DFT results

| formula | symmetry | case | theory | remark | static dielectric constant | experiment |
|---|---|---|---|---|---|---|
| monoclinic Sr₂Hf₃S₈ | No. 12 | at a pressure of 4 GPa | DFT-PBEsol | - | 18.9 | - |
| monoclinic CdScGaSe₂Te₂ | No. 5 | - | DFT-PBEsol | - | 11.7 | - |
| rhombohedral Mg₃Y₂O₆ | No. 160 | - | DFT-r2SCAN | - | 11.9 | - |
| orthorhombic CaSnO₃ | No. 74 | - | DFT-r2SCAN | - | 41.8 | CaSnO3 (perovskite, Pnma): static permittivity 14 (ceramic, 293 K, at 1 MHz) |
| SiGe2S6 | Fdd2 | - | DFT-PBEsol | - | 6.7 | - |
| cubic MgZn₃Te₄ | No. 215 | (110) plane strained biaxially by -1.5% | DFT-PBEsol | - | 10.5 | - |
| tetragonal K₂Mg₂SbBi | No. 99 | - | DFT-PBEsol | doubtful | 13.8 | - |
| tetragonal MgSc₂Se₄ | No. 121 | - | DFT-r2SCAN | - | 7.8 | - |
| monoclinic Cs₂KAc₃Te₆ | No. 12 | - | DFT-r2SCAN | - | 11.3 | - |
| Ba2LaSbO6 | Fm-3m | - | DFT-r2SCAN | - | 36.8 | Ba2LaSbO6 (R-3): static permittivity 15.8 (polycrystal, resonant modes of a filled microwave cavity) |
| SrBiBO4 | C2/m | - | DFT-r2SCAN | - | 29.0 | - |
| Ra4As3PH4 | R3m | - | DFT-r2SCAN | doubtful | 13.7 | - |
| trigonal CdZn₅S₃Se₃ | No. 156 | - | DFT-PBEsol | doubtful | 9.9 | - |
| tetragonal Al₂TeSe₄ | No. 87 | - | SOGGA | - | 17.4 | - |
| cubic CdSiF₆ | No. 225 | at a pressure of 16 GPa | DFT-PBEsol | - | 4.2 | - |
| tetragonal K₂GeCl₆ | No. 87 | - | DFT-r2SCAN | - | 7.0 | - |